RbTaWO6 (Ima2); r2SCAN; mean atomic volume: 15.6 Å3/atom
SmInO3 (R-3); PBEsol; mean atomic volume: 14.1 Å3/atom
cubic K2SiH6 (Fm-3m); r2SCAN; mean atomic volume: 13.0 Å3/atom
Ba3InN (Pm-3m); r²SCAN+rVV10; mean atomic volume: 34.4 Å3/atom
La3Cu2Si4 (P-62m); r2SCAN; mean atomic volume: 21.5 Å3/atom
Ti2Cd (I4/mmm); PBE; mean atomic volume: 18.5 Å3/atom; vs experiment: volume = 18.36 Å³/atom (diffraction)
BaBe2N2 (I4/mcm); r²SCAN+rVV10; mean atomic volume: 13.3 Å3/atom
Pb2MgUO6 (P21/c); r2SCAN; mean atomic volume: 14.1 Å3/atom